First-principles data

compound  symmetry  system  functional  remark  result  measured
RaTiS3  Pm-3m  -  r2SCAN+rVV10  -  net magnetic moment μ 0.0 μB/atom  -
NaSbSe₂  #9  -  r2SCAN+rVV10  -  ρ 4.62 g/cc; energy above the convex hull of competing phases 16 meV per atom; cohesive energy E_c 3.07 eV per atom  NaSbSe2 (β, NaCl type, high-temperature modification, Fm-3m): density 4.68 g/cm³ (directly measured, not X-ray density)
MgNi₂Ge  #225  -  r²SCAN  -  ρ 7.14 g/cc; energy above the convex hull of competing phases 115 meV per atom; cohesive energy E_c 3.97 eV per atom; density of states at the Fermi energy 0.51 per eV per atom  -
sodium hexafluorotantalate (NaTaF₆)  #225  -  PBE  -  theoretical energy gap 6.4 eV  -
rubidium hexafluorohafnate(IV) (Rb₂HfF₆)  #225  -  PBE  -  atomic volume 21 A^3/atom  Rb2HfF6 (P-3m1): volume 17.43 Å³/atom (diffraction)
GaB₃S₄  #6  -  a learned potential, on a structure that the potential relaxed and DFT didn't  -  volume after relaxation with a machine-learning interatomic potential instead of DFT 15.47 A^3/atom; formation energy from a machine-learning potential on its own relaxed structure without DFT relaxation -0.419 eV per atom; MLIP energy above competing phases (MLIP-relaxed structure, no DFT relaxation) 198 meV per atom  -
NaSc₂InS₄  #166  -  r2SCAN+rVV10  -  net magnetic moment μ 0.0 μB/atom  -
BaYCuCoO₅  #129  -  r²SCAN  -  ρ 6.32 g/cc; energy above the convex hull of competing phases 19 meV per atom; cohesive energy E_c 5.51 eV per atom  -
MgGeO₂(OH)₂  #14  -  r²SCAN  -  formation enthalpy -1.8 eV per atom  -
Li₂RhIn  #47  -  r2SCAN+rVV10  -  net magnetic moment μ 0.0 μB/atom  -
rock-salt thorium(IV) carbide  -  -  r²SCAN  -  formation enthalpy -0.4 eV per atom  formation enthalpy -29.6 kcal/mol (single crystal, 298 K)
TlNbWO₆  #46  -  HSE06  -  formation enthalpy -2.2 eV per atom  -
B₆P₂O₁₁  #5  -  PBE  -  formation enthalpy -2.1 eV per atom  -
disilver sulfide (Ag₂S)  #63  -  r²SCAN  -  ρ 6.73 g/cc; energy above the convex hull of competing phases -46 meV per atom; cohesive energy E_c 3.02 eV per atom  Ag2S (P21/c): cohesive energy 3.03 eV per atom (heats of formation); Ag2S (argentite/acanthite): density 7.3 g/cm³
ScNi2Al3  P6/mmm  element: Sc  r2SCAN, harmonic  -  lowest zone-centre optical mode frequency calculated with r2SCAN (negative if imaginary) 119 cm^-1; maximum Γ-point phonon frequency ω_max (r²SCAN, no non-analytic term correction) 410 cm^-1; r2SCAN minimum phonon frequency ω_min over cell-doubling modes (< 0 if imaginary) 79 cm^-1; wavenumber of the largest imaginary mode at the r²SCAN level (written as negative, 0 if absent) 0 cm^-1; maximum phonon wavenumber at the r2SCAN level 441 cm^-1; average phonon frequency (r2SCAN) 239 cm^-1  -
Cs₅Cd₂Tl₁₀  #38  -  r2SCAN+rVV10  -  net magnetic moment μ 0.0 μB/atom  -
sodium manganese trichloride (NaMnCl₃)  #148  -  PBE  -  ρ 2.55 g/cc; energy above the convex hull of competing phases 13 meV per atom; cohesive energy E_c 3.26 eV per atom  density 2.62 g/cm³ (ilmenite type, 293 K, immersion in toluene)
LiMnGa2O5  C2/m  -  r2SCAN+U  -  atomic volume 10 A^3/atom  -
C15 CaNi₂  -  compare: elements  LDA  -  LDA equilibrium volume 14.06 A^3/atom; LDA formation energy -0.238 eV per atom; maximum local magnetic moment (LDA) 0.00 μB  -
Ba5Nb4O15  P-3m1  -  HSE06  -  formation enthalpy -3.0 eV per atom  -
VCr2GeB4  Pmmm  -  r²SCAN  -  ρ 6.42 g/cc; energy above the convex hull of competing phases 157 meV per atom; cohesive energy E_c 5.38 eV per atom; density of states at the Fermi energy 0.33 per eV per atom  -
Li2InSb  Fm-3m  -  r2SCAN+rVV10  -  atomic volume 21 A^3/atom  -
MnCrTe₂I  #62  -  r2SCAN+rVV10  -  theoretical energy gap 0.0 eV  -
ordered Na₀.₈Li₀.₂F  #12  -  r²SCAN  -  formation enthalpy -3.0 eV per atom  -
LaSeBr  Pbca  -  r²SCAN  -  r2SCAN high-frequency relative permittivity 5.29  -
pyrochlore yttrium dititanate (1 1 1)  -  -  r²SCAN  may be polar  surface energy 1.4 J m⁻²  -
Ca₂NbWO₆  #14  -  r²SCAN  -  ρ 6.22 g/cc; cohesive energy E_c 6.37 eV per atom  -
CuZn₂AlSe₄  #121  -  DD-r2SCANH with spin-orbit coupling  -  minimum direct energy gap less the fundamental gap with the dielectric-dependent hybrid DD-r²SCANH 0.00 eV  -
BaTaNbO₆  #188  -  r²SCAN  -  net magnetic moment μ 0.0 μB/atom  -
Mo₅GeB₂H  #140  -  r²SCAN  -  net magnetic moment μ 0.0 μB/atom  -
ThMo₃C₄  #223  treated as non-magnetic  PBE  -  atomic volume 13 A^3/atom  -
LiYbSi₂O₆  #15  -  r²SCAN  -  ρ 4.68 g/cc; energy above the convex hull of competing phases 24 meV per atom; cohesive energy E_c 6.06 eV per atom  -